Q: What does r²SCAN+D4 give for Bi<sub>2</sub>LuO<sub>6</sub>Y (space group R3, No. 146)?
A: The density is 8.42 g/cm³.

Task: estimate the HSE06 result for CaO2 (space group C2/c) (remark: without LO-TO splitting).
Answer: top optical phonon 961 cm-1

Task: estimate the scattering in proportion to the density of states in r²SCAN with spin-orbit coupling result for copper(I) chloride (space group P3<sub>1</sub>21, No. 152) (temperature: 600, doping: 21).
Answer: Seebeck coefficient with 10²¹ holes per cm³ at 600 K, with scattering in proportion to the density of states 158 μV/K

Task: estimate the HSE06 result for Ba3SiO (space group R-3).
Answer: energy of formation -1.04 eV/atom

Q: What does r²SCAN give for OsTi<sub>2</sub> (space group P-3m1, No. 164)?
A: The energy of formation is -0.56 eV/atom.

Task: estimate the r²SCAN result for CaSnZn (space group P6<sub>3</sub>mc, No. 186).
Answer: phonon-limited resistivity at 300 K along the best direction 31.98 μΩ cm, ratio of the highest to the lowest resistivity by direction 1.92, phonon-limited resistivity at 77 K by Ziman's formula in r2SCAN 6.79 μΩ cm, rise of the phonon-limited resistivity with temperature at 300 K in r2SCAN 0.354 % per K, Drude lifetime of the electrons at 300 K in r2SCAN 47.4 fs and plasma energy in r2SCAN 1.65 eV

Q: What does a calculation of effective masses (r²SCAN on HSE06's structure, without spin-orbit coupling) give for CuKO (space group Pnma, No. 62)?
A: The mean hole mass in r2SCAN is 1.00 mₑ, the density-of-states mass of the electrons is 3.08 mₑ, the electron mass in the lightest direction is 0.76 mₑ, the electron mass in the heaviest direction is 3.20 mₑ, the electrons' distance to the next band at their edge is 0.48 eV and the density-of-states mass of the holes is 10.17 mₑ.

Q: What does r²SCAN+rVV10 give for rock-salt hafnium nitride?
A: The volume is 11.5 Å³/atom.
When it is measured, the volume is 11.53 Å³/atom (diffraction).

Task: estimate the Boltzmann equation in PET-MAD, on a structure that the potential relaxed and DFT didn't result for CdHfO3 (space group Pnma) (temperature: 300).
Answer: share of the lattice thermal conductivity that is tunnelling between modes at 300 K by the Boltzmann equation in a learned potential 12 %, share of the heat-carrying phonons' scattering that is by four-phonon collisions at 300 K by the Boltzmann equation in a learned potential 12 % and free path beyond which half of the heat is carried at 300 K by the Boltzmann equation in a learned potential 8.9 nm

Task: estimate the r²SCAN result for rock-salt SnTe (space group Fm-3m) (no spin).
Answer: computed least direct gap 0.13 eV
When SnTe (rock-salt, Fm-3m) is measured, the band gap is 0.3 eV (0 K, direct).

Q: What does r²SCAN give for CoNiBeSi (space group F-43m)?
A: The largest atomic moment is 0.98 μB, the magnetisation is 0.37 T, the size of the spin polarisation at Fermi level is 44 % and the lead of parallel spins over the best other order is 68 meV per magnetic atom.

Task: estimate the the Bethe-Salpeter equation (on r²SCAN's bands, from G0W0's gap) result for α-gallium arsenate (gap: G0W0).
Answer: computed photon energy of the first bright exciton (counted from G0W0's gap) 6.44 eV